Q: What does HSE06+D3(BJ) give for Ta2CSeTe (space group P3m1)?
A: The density of states within about 0.2 eV of the Fermi energy is 0.164 states/eV per atom.

Q: What does DFT (PBEsol) give for Ta2CrMn3 (space group R-3m) (spins parallel)?
A: The density of states within about 0.2 eV of the Fermi energy is 1.270 states/eV per atom, the DOS spin polarization near EF is 11.82 % and the largest on-site spin moment is 0.892 μ_B.

Q: What does HSE12s give for mitrofanovite Pt3Te4?
A: The theoretical band-gap energy is 0.00 eV.
Measurements on it find a band gap of 0 eV (trigonal layered mitrofanovite, metallic, no gap).

Task: estimate the DFT (r2SCAN) result for Pb4S3Te (space group C2/m) (under uniaxial strain of -0.75% in the [100] direction) (remark: doubtful).
Answer: hole eff. mass (directional harmonic avg.) 0.154 m_e